First-principles data

| Formula | Symmetry | Case | expt. | Method | Remark | Result |
|---|---|---|---|---|---|---|
| tetragonal CaPd5Si2Y | P4/mmm | La replacing Y, 1 out of 4 | - | PBEsol | - | electronic density of states near the Fermi level (within about 0.4 eV) 0.479 states/eV per atom |
| tetragonal MoPt4 | I4/mmm | Ag replacing Pt (next to 12 Pt), doped with 12.5% silver | - | WC | - | electronic density of states near the Fermi level (within about 0.4 eV) 0.856 states/eV per atom |
| orthorhombic Ag2In | Pnma | neutral In on the Ag site (site 1 of 2), supercell size: 24 atoms | - | BEEF-vdW | - | electronic density of states near the Fermi level (within about 0.4 eV) 0.311 states/eV per atom |
| hexagonal SnTi2 | P6_3/mmc | Lu replacing Ti (11-fold site), doped with 8.33% lutetium | - | HSE06 | doubtful: the average over energy may be far from the value at the Fermi level itself, and can even change the other way | electronic density of states near the Fermi level (within about 0.4 eV) 0.512 states/eV per atom |
| Ag3AsO4 | P-43n | Pt substituting for Ag, 1 in 12 | - | r²SCAN+rVV10 | - | electronic density of states near the Fermi level (within about 0.4 eV) 0.057 states/eV per atom |
| monoclinic AsNb3P3Ta | Cm | - | - | r²SCAN+SOC | - | electronic density of states near the Fermi level (within about 0.4 eV) 0.211 states/eV per atom |
| trigonal AlCoHf | P31m | neutral Co vacancy (6-fold site), supercell size: 27 atoms | - | MS-PBEl | - | electronic density of states near the Fermi level (within about 0.4 eV) 0.644 states/eV per atom |
| HfZrCo2Zn2 | Pm | - | - | r2SCAN | - | electronic density of states near the Fermi level (within about 0.4 eV) 0.544 states/eV per atom; mixing enthalpy with respect to Cmcm ZrCoZn and Cmcm HfCoZn 1.297 meV per atom |
| tetragonal Al4La2Pt3Sn | P-4m2 | Pb replacing Sn, 1 out of 4 | - | r2SCAN | - | electronic density of states near the Fermi level (within about 0.4 eV) 0.551 states/eV per atom |
| tetragonal Co2FeNi4Pt | P4mm | neutral Pt on the Ni site (next to 4 Co, 4 Ni and 4 Pt), supercell size: 32 atoms | - | r2SCAN | - | electronic density of states near the Fermi level (within about 0.4 eV) 0.818 states/eV per atom; spin polarization around the Fermi energy -61.72 %; net spin magnetisation per cell 38.3 Bohr magnetons; maximum local spin moment 2.990 Bohr magnetons |
| orthorhombic B4Ir5La2 | Fmmm | - | - | optB88-vdW | - | electronic density of states near the Fermi level (within about 0.4 eV) 0.283 states/eV per atom |
| VAl2 | Fddd | Ge substituting for Al (next to 8 Al and 4 V), 1 in 32 | - | HSE06 | - | electronic density of states near the Fermi level (within about 0.4 eV) 0.304 states/eV per atom |
| trigonal IrLaSn | P31m | - | - | vdW-DF-cx | - | electronic density of states near the Fermi level (within about 0.4 eV) 0.591 states/eV per atom |
| trigonal Al2O9Sr3Ti | P-3m1 | - | - | MS2 | doubtful: the average over energy may be far from the value at the Fermi level itself, and can even change the other way | electronic density of states near the Fermi level (within about 0.4 eV) 0.521 states/eV per atom |
| hexagonal Au6CaZn6 | P6/mmm | neutral Zn on the Au site (15-fold site), supercell size: 39 atoms | - | r2SCAN | - | electronic density of states near the Fermi level (within about 0.4 eV) 0.307 states/eV per atom |
| tetragonal MgO4V2 | I4_1/amd | - | ordered moment 0.7 μB (for V, neutron diffraction) | HSE03 | - | electronic density of states near the Fermi level (within about 0.4 eV) 0.001 states/eV per atom; maximum local spin moment 1.635 Bohr magnetons |
| monoclinic Au8In | C2/m | neutral H interstitial, supercell size: 27 atoms | - | HSE06 | - | electronic density of states near the Fermi level (within about 0.4 eV) 0.228 states/eV per atom |
| SrCo3Ge2 | P6/mmm | Al substituting for Ge, 1 in 12 | - | r²SCAN+SOC | - | electronic density of states near the Fermi level (within about 0.4 eV) 0.814 states/eV per atom |
| 1T-HfTe2 | P-3m1 | Cd substituting for Hf, 1 in 9 | - | r²SCAN+D3(BJ) | - | electronic density of states near the Fermi level (within about 0.4 eV) 0.276 states/eV per atom |
| tetragonal AlCa2Cu3Ge4 | P-4m2 | Ga replacing Ge (site 2 of 3), doped with 12.5% gallium | - | PBEsol | - | electronic density of states near the Fermi level (within about 0.4 eV) 0.266 states/eV per atom |
| hexagonal OZr | - | Pt replacing Zr (6-fold site), 1 out of 27 | - | r²SCAN+SOC | - | electronic density of states near the Fermi level (within about 0.4 eV) 0.218 states/eV per atom |
| rhombohedral Hf5N8Sc3 | R-3m | neutral Hf vacancy (site 2 of 3), supercell size: 32 atoms | - | HSE06 | - | electronic density of states near the Fermi level (within about 0.4 eV) 0.169 states/eV per atom |
| HfS2Se2Ta | - | 2D sheet | - | WC | - | electronic density of states near the Fermi level (within about 0.4 eV) 0.375 states/eV per atom |
| Ca2Au2Mg3ZnGa2 | C2 | - | - | WC | - | electronic density of states near the Fermi level (within about 0.4 eV) 0.411 states/eV per atom |
| tetragonal Ga2Pt9Y | P4/mmm | neutral Pt vacancy (site 1 of 4), supercell size: 24 atoms | - | PBEsol | - | electronic density of states near the Fermi level (within about 0.4 eV) 0.552 states/eV per atom |
| rhombohedral Al2C3Hf2Ti3 | R-3m | Ta replacing Ti (3-fold site), 1 out of 12 | - | r²SCAN+SOC | - | electronic density of states near the Fermi level (within about 0.4 eV) 0.299 states/eV per atom |
| hexagonal Ni7Pd3 | P-6m2 | Ag replacing Ni (site 2 of 4), doped with 14.3% silver | - | LDA | - | electronic density of states near the Fermi level (within about 0.4 eV) 1.540 states/eV per atom; spin polarization around the Fermi energy -55.47 %; net spin magnetisation per cell 4.441 Bohr magnetons; maximum local spin moment 0.787 Bohr magnetons |
| orthorhombic CuIr3La4 | Pmm2 | - | - | r²SCAN+D3(BJ)-ATM | - | electronic density of states near the Fermi level (within about 0.4 eV) 0.538 states/eV per atom |
| purple plague (AuAl2) | Fm-3m | Hg substituting for Al, 1 in 16 | - | HSE06 | - | electronic density of states near the Fermi level (within about 0.4 eV) 0.262 states/eV per atom |
| La2Rh4AuAs3 | P-4m2 | neutral Rh interstitial, 30-atom cell | - | WC | doubtful: the average over energy may be far from the value at the Fermi level itself, and can even change the other way | electronic density of states near the Fermi level (within about 0.4 eV) 0.571 states/eV per atom |
| tetragonal IrV | - | Sb replacing Ir, 1 out of 16 | - | HSEsol | - | electronic density of states near the Fermi level (within about 0.4 eV) 0.569 states/eV per atom |
| Ti | P6/mmm | - | - | r2SCAN | - | electronic density of states near the Fermi level (within about 0.4 eV) 1.032 states/eV per atom |